Q: What does r2SCAN give for Y₂PdAl (space group P4/mmm, tetragonal)?
A: The average volume of yttrium atoms by Bader partitioning is 16.6 Å3, the average volume of palladium atoms by Bader partitioning is 28.1 Å3 and the average volume of aluminum atoms by Bader partitioning is 28.8 Å3.

Q: What does r2SCAN+rVV10 give for C₄H₄O₂ (space group P1̄, triclinic)?
A: The volume is 9.6 Å^3/atom.
Measurements on it find a volume of 10.66 Å³/atom (190 K, diffraction).

Task: estimate the r2SCAN result for TiPd (space group P4/mmm).
Answer: per-atom electron population of the occupied Ti(3d) states 2.8, centroid of the occupied Ti 3d PDOS (E_F = 0) -1.80 eV, per-atom electron population of the occupied Pd(4d) states 9.2 and centroid of the occupied Pd 4d PDOS (E_F = 0) -3.85 eV

Q: What does r2SCAN+rVV10 give for Rb₆ZnS₄ (space group P6₃mc, hexagonal)?
A: The volume is 31.7 Å^3/atom.

Q: What does r2SCAN give for LaScPd₂Si₂ (space group P3̄m1, trigonal)?
A: The mean interband ε″ (800–2500 nm) is 18.

Task: estimate the r2SCAN result for ScTaB₄ (space group Immm, orthorhombic).
Answer: PDOS(E_F) of scandium 3d orbitals per eV per atom of Sc 0.17, PDOS(E_F) of tantalum 5d orbitals per eV per atom of Ta 0.32 and PDOS(E_F) of boron 2p orbitals per eV per atom of B 0.043

Task: estimate the r2SCAN result for Ni₂Pt₈Ge (space group C2/m, monoclinic).
Answer: magnetic moment per atom 0.33 μB/atom

Task: estimate the r2SCAN result for ZnPd₂PtO₆ (space group Cmmm, orthorhombic).
Answer: imaginary part of the interband dielectric function at 0.5 eV 6.4, imaginary part of the interband dielectric function at 0.75 eV 11, imaginary part of the interband dielectric function at 1 eV 3.8, imaginary part of the interband dielectric function at 1.25 eV 12, imaginary part of the interband dielectric function at 1.5 eV 15 and imaginary part of the interband dielectric function at 2 eV 17

Q: What does r2SCAN+rVV10 give for YInBi (space group I4/mmm, tetragonal)?
A: The ρ × λ (worst axis) is 22.9 ×10⁻¹⁶ Ω m².

Q: What does r2SCAN give for Li3Cr2TiSe6 (space group C2/m)?
A: The volume is 18.9 Å^3/atom.

Task: estimate the r2SCAN result for ScAgIn (space group P6₃/mmc, hexagonal).
Answer: intensity reflection coefficient at 450 nm 44 %, intensity reflection coefficient at 550 nm 47 %, intensity reflection coefficient at 633 nm 58 % and intensity reflection coefficient at 650 nm 61 %

Q: What does r2SCAN+U give for Li₄CuWO₆ (space group C2, monoclinic)?
A: The size of the spin moment per copper atom with spin-orbit interaction included is 0.70 μB and the total spin magnetization with SOC is 1.00 μB per formula unit.

Task: estimate the r2SCAN+rVV10 result for AuIBr (space group P1̄, triclinic).
Answer: optical dielectric constant (real part, 633 nm) 4.3 and imaginary part of the relative permittivity at 633 nm 3.2

Q: What does r2SCAN+rVV10 give for Y₄BiAs₂Se (space group P2/m, monoclinic)?
A: The Y–As nearest-neighbor distance is 2.87 Å, the Y–Se nearest-neighbor distance is 3.01 Å and the Y–Bi nearest-neighbor distance is 3.05 Å.

Q: What does r2SCAN give for NaPbInF₆ (space group P4₂nm, tetragonal)?
A: The hole effective mass in the ab plane is 2.1 mₑ and the hole mass parallel to the c-axis is 40 mₑ.

Q: What does r2SCAN+rVV10 shifted to the HSE06 gap give for LaPuNI₂Br (space group C2/m, monoclinic)?
A: The refractive index along the b axis at 589 nm is 2.64, the c-axis refractive index at 589 nm is 2.35 and the refractive index at 589 nm normal to the bc plane is 2.43.